Simulation summary

perovskite-type rubidium niobate in Amm2, point defect v_O⁰ (next to 1 Nb), 30-atom cell, from the pure elements / DFT (PBEsol) / E_form 4.72 eV
Nb2CN(0 1 0) surface in Pmmn, 4.4 Å film / DFT (PBEsol) / mean nearest-neighbour distance 2.141 angstrom / slab thickness d between the centres of the outermost atoms 2.417 angstrom / separation of the closest pair of atoms 2.090 angstrom
Ca2AsCl in P3m1, Se substituting for Cl, 1 in 9 / DFT (PBE) (remark: doubtful: it includes the strain energy of another functional's geometry) / ΔE_sub 1.69 eV
WMoSe4 in Pmma / MACE-MPA-0+D3(BJ) (machine-learned potential) / average volume per atom 20.6 A^3/atom
Sc6AlIn3N10 in Amm2 / DFT (PBE) / E_f -1.09 eV per atom
Zn6Se2STe3 in P31m / PET-MAD-S 1.6 (machine-learned potential) / E_f -0.71 eV per atom
gallium arsenide(1 1 0) surface, 4.0 Å film / PBE+D3(BJ) / electron affinity 3.67 eV [measured: electron affinity 4.05 eV (single crystal, (110) face, cleaved surface)]
Sn2GeSi(11-20) surface in R3m, 6.4 Å film, hydrogen-capped / RPBE / electron affinity 3.36 eV
Cu2LiP2 in I4/mmm / DFT (PBEsol) / electronic DOS in a window of about ±0.4 eV centered on the Fermi energy 0.202 states/eV per atom
HfAgRbTe3 in P2_1/m / DFT (PBEsol) / a-axis length 9.023 angstrom / lattice constant b 4.165 angstrom / lattice parameter c 10.78 angstrom / crystallographic density D_x 6.693 g/cm3 / mean nearest-neighbour distance 2.932 angstrom / angle between the a and c axes of the conventional cell 112.4 ° [measured: a = 8.953, b = 4.196, c = 10.817 Å (diffraction structure determination, on the paper's own axes)]
Al4SiO8 in C2/m / MACE-MPA-0 (machine-learned potential) / softest optical mode frequency at q = 0 (negative if unstable) 174.9 cm-1
zirconium monochloride in R-3m / LDA (VWN) (remark: doubtful) / electronic DOS in a window of about ±0.2 eV centered on the Fermi energy 0.248 states/eV per atom
CuMnSb in I-4m2, Ge substituting for Sb, 1 in 8 / DFT-LDA / electronic DOS in a window of about ±0.4 eV centered on the Fermi energy 0.328 states/eV per atom / total spin magnetic moment of the cell 0.041 Bohr magnetons / maximum site-projected spin moment 4.183 Bohr magnetons
Hf3ZrS8 in P2/m / rev-vdW-DF2 / theoretical bandgap energy 0.81 eV
tungsten mononitride in P6_3mc / DFT (PBEsol) / E_f -0.22 eV per atom [measured: WN (phase not stated): formation enthalpy -24 kJ/mol]
anatase hafnium oxide, point defect Hf_i⁰, 30-atom cell / DFT (PBEsol) / theoretical largest eigenvalue gap in the neighborhood of the Fermi level 3.168 eV / theoretical E_gap (HOMO-LUMO) 0.929 eV [measured: undoped HfO2 (phase not stated): band gap 5.5 eV (approximate)]